Calculated properties

Mg<sub>2</sub>Sc<sub>6</sub>O (Fm-3m), -1.2% (001) biaxial strain / GGA-PBEsol / volume: 20.0 Å³/atom
CaTiPb2O6 (F-43m) / r²SCAN / volume: 13.3 Å³/atom
MgLi2SiS4 (I-42m) / r²SCAN / hole mass (harmonic mean over directions): 1.502 m_e / shear modulus (Hill average): 21.26 GPa / Young's modulus (Hill average): 55.34 GPa / elastic constant C11: 71.14 GPa / elastic constant C12: 44.92 GPa
CrBO<sub>4</sub> (I-4) / PBEsol+DMFT / calculated band gap: 0.00 eV
WC<sub>2</sub> (R-3m) / HSE03 / bulk modulus: 413 GPa
In3P2Sb (P31m) / r²SCAN / volume: 28.6 Å³/atom
Cd2Pb2Se3Te (P3m1) / r²SCAN / onset of strong absorption (10 per μm): 1.958 eV / reflectance at 589 nm: 31.37 % / refractive index at 589 nm: 3.318 / extinction coefficient at 589 nm: 0.833 / refractive index at 193 nm: 1.338 / extinction coefficient at 193 nm: 1.698
A15 V3Ge (Pm-3n), +1.8% shear strain between [110] and [001] / HISS / calculated band gap: 0.00 eV; vs expt.: unstrained V3Ge (Pm-3n): band gap 0 eV (a metal, no gap)
In<sub>2</sub>B<sub>2</sub>NAs<sub>3</sub> (Amm2), under 9 GPa pressure / PET-OMat-S (machine-learned potential) / volume: 16.1 Å³/atom
ZrPtGe (Pnma), +1% (001) biaxial strain / r²SCAN / lattice constant a: 6.761 Å / lattice constant b: 4.028 Å / lattice constant c: 7.642 Å / density: 11.46 g/cm³ / mean distance to the nearest neighbour: 2.618 Å / shortest distance from Ge to its first shell of neighbours: 2.530 Å; vs expt.: ZrPtGe (Pnma): a = 6.658, b = 3.975, c = 7.665 Å (powder XRD, on the paper's own axes)
SnGe<sub>2</sub>S<sub>4</sub>Te<sub>2</sub> (Cm) / r2SCAN+rVV10 / volume: 23.7 Å³/atom
VCrIr10 (Imm2) / GGA-PBEsol / density of states within about 0.4 eV of the Fermi level: 0.866 states/eV per atom